Computed values

| formula | space group | system | method | remark | result | measured |
|---|---|---|---|---|---|---|
| (10-11) In4Rh2Ir surface | No. 166 | 7.7 Å thick | r²SCAN+SOC | - | density of states within about 0.2 eV of the Fermi energy 0.602 states/eV per atom | - |
| GaLiK2As2 | No. 64 | - | HISS | - | calculated band gap 1.8 eV | - |
| Sr2Cu4AsSb3 | P-4m2 | - | hybrid DFT (HSE06) | - | density of states within about 0.4 eV of the Fermi energy 0.251 states/eV per atom | - |
| KGeF2Cl | No. 11 | - | mBJ | - | calculated largest spacing between adjacent energy levels near the Fermi level 4.644 eV; calculated HOMO-LUMO energy gap ΔEHL 4.644 eV | - |
| (100) Ti3CN2 surface | No. 129 | 9.0 Å thick | DFT (r2SCAN) | - | specific surface energy 3.3 J/m^2 | - |
| HgCdMg2Se4 | No. 121 | - | DD-r²SCANH | - | calculated largest spacing between adjacent energy levels near the Fermi level 2.416 eV; calculated HOMO-LUMO energy gap ΔEHL 2.416 eV | - |
| Ga4InRhY | No. 123 | point defect Cu(Ga), 1 in every 16 substituted | DFT (PBEsol) | - | energy of substitution 0.7 eV | - |
| WTa2ZrC4 | No. 119 | point defect V(Zr)[0], 32-atom simulation cell | DFT (r2SCAN) | - | mean radial displacement of the defect's first coordination shell (positive outward) -0.052 angstrom; greatest distance moved by any host atom 0.221 angstrom | - |
| TaZrHfSi6 | No. 3 | point defect V(Zr)[0], 36-atom cell, μi = μi(pure element) | DFT (LDA) | doubtful: it includes the strain energy of another functional's geometry | formation enthalpy 4.8 eV | - |
| InSc2Y3N6 | No. 5 | point defect Sr(Y) (site 1 of 3), 1 in every 9 substituted | hybrid DFT (HSE06) | - | calculated largest spacing between adjacent energy levels near the Fermi level 1.766 eV; calculated HOMO-LUMO energy gap ΔEHL 0.000 eV | - |
| tetragonal VLaO4 | No. 141 | point defect K(V), 1 in every 6 substituted | DFT (r2SCAN) | - | calculated largest spacing between adjacent energy levels near the Fermi level 1.786 eV; calculated HOMO-LUMO energy gap ΔEHL 1.055 eV | undoped VLaO4 (monoclinic monazite, P21/c): band gap 3.5 eV (powder) |
| AlPt4Sc2Ge | No. 38 | point defect Al(Pt)[0] (next to 2 Al, 1 Ge, 4 Pt and 4 Sc), 24-atom cell, μi = μi(pure element) | SevenNet-0 (machine-learned potential) | - | formation enthalpy 0.2 eV | - |
| MoAl4 | I4/m | (100) surface, 13.1 Å film | DFT (PBEsol) | - | E_vac − EF 4.6 eV | - |
| CaTi2Ga4 | I4/mmm | neutral Ga interstitial, 28-atom cell, from the pure elements | PET-MAD-S 1.6 (machine-learned potential) | - | formation enthalpy 2.8 eV | - |
| AlSc2YC | No. 123 | point defect Y(Al)[0], 30-atom simulation cell | DFT (r2SCAN) | - | mean radial displacement of the defect's first coordination shell (positive outward) 0.076 angstrom; greatest distance moved by any host atom 0.134 angstrom | - |
| CsK2Br3 | P-3m1 | - | EV93 | - | effective mass of electrons 0.42 m_0 | - |
| MgSc2Ru4Al | P4/mmm | neutral Mg vacancy, 32-atom cell | DFT (r2SCAN) | - | mean radial displacement of the defect's first coordination shell (positive outward) -0.102 angstrom; greatest distance moved by any host atom 0.105 angstrom | - |
| Ni2PtFe3 | No. 65 | - | MACE-MPA-0 (machine-learned potential) | - | V/N 12 Å³ per atom | - |
| (100) AlIn2Zr surface | No. 139 | 6.2 Å thick | r²SCAN+D3(BJ) | - | specific surface energy 1.6 J/m^2 | - |
| inverse Heusler CoFe2Ge | - | point defect Mn(Fe) (next to 4 Co and 4 Fe), 1 in every 16 substituted | DFT (r2SCAN) | - | energy of substitution 0.0 eV | - |
| ordered Cs0.5Na2.5As | No. 156 | - | DFT (PBEsol) | - | optical reflectance for 589 nm light 32.95 %; real refractive index (589 nm) 2.904; extinction coefficient κ (λ = 589 nm) 1.444; real refractive index (193 nm) 0.744; extinction coefficient κ (λ = 193 nm) 1.202 | - |
| Mo2P3 | No. 187 | point defect P(i)[0], 35-atom simulation cell | DFT (LDA) | - | density of states within about 0.4 eV of the Fermi energy 0.359 states/eV per atom | - |
| HgCd2SeTe2 | No. 156 | - | PET-OMat-S (machine-learned potential) | - | arithmetic mean of the Voigt and Reuss shear moduli 13.78 GPa; Hill-averaged Young's modulus 36.72 GPa; elastic stiffness c11 58.87 GPa; elastic stiffness c12 26.83 GPa; elastic stiffness c13 23.38 GPa; elastic stiffness c33 62.84 GPa | - |
| Sc2Co2Zn | Immm | - | MGGAC | - | density of states within about 0.2 eV of the Fermi energy 0.628 states/eV per atom | - |
| BaTeSe2 | No. 99 | point defect K(Ba), 1 in every 8 substituted | rMS-RPBEl | - | density of states within about 0.4 eV of the Fermi energy 0.262 states/eV per atom | - |
| Cr2GaSe4 | Fd-3m | neutral Se interstitial, 28-atom cell | HISS | - | total magnetic moment per cell 26.91 μ_B; maximum site-projected spin moment 3.564 μ_B | - |
| Zn2AgPd | No. 225 | point defect Cu(Pd), 1 in every 8 substituted | SOGGA | - | density of states within about 0.4 eV of the Fermi energy 0.297 states/eV per atom | - |
| Ti2HfO | No. 65 | - | hybrid DFT (HSE06) | doubtful: it includes the strain energy of another functional's geometry | formation energy per atom -1.5 eV per atom | - |
| ZnPbTe2 | No. 160 | sheet, 3-layer | SCAN | doubtful | conduction band minimum below the vacuum level 4.5 eV | - |
| (11-20) GaCdSbSe surface | No. 160 | 10.8 Å thick | DFT (r2SCAN) | - | specific surface energy 0.4 J/m^2 | - |
| (100) CrTiN surface | No. 129 | 5.9 Å thick | MS1 | doubtful | E_vac − EF 3.5 eV | - |
| Ir3Ge | No. 140 | point defect Ru(Ir) (12-fold site), dopant: Ru, 16.7% | r²SCAN+SOC | - | density of states within about 0.4 eV of the Fermi energy 0.760 states/eV per atom | - |